First-principles data

Crystal  Symmetry  Case  Method  Remark  Volume [Å³/atom]  expt.
Fe3Co2Ni  P4/mmm, #123  -  PBE  -  11.5  -
boron phosphide (BP)  P-6m2, #187  P-6m2 symmetry prior to optimization  r²SCAN+rVV10  -  16.3  BP (F-43m): volume 11.77 Å³/atom (diffraction)
ScZnAlO4  R3m, #160  -2.4% equibiaxial strain in (0001)  r2SCAN  -  10.5  -
NiAs-type chromium(II) selenide  P6_3/mmc, #194  -  PBE  not the ground state  18.9  volume 17.69 Å³/atom (diffraction)
Sc4AlN5  I4/mmm  at 5 GPa  CHGNet 0.3.0 (machine-learned potential)  -  10.7  -
CdZnSeTe  P3m1, #156  +1.5% equibiaxial strain in (11-20)  LDA  -  28.0  -
TiTaRu2  P4/mmm, #123  -  PBE  -  15.3  -
SnSi4C5  R3m, #160  -  LDA  -  11.2  -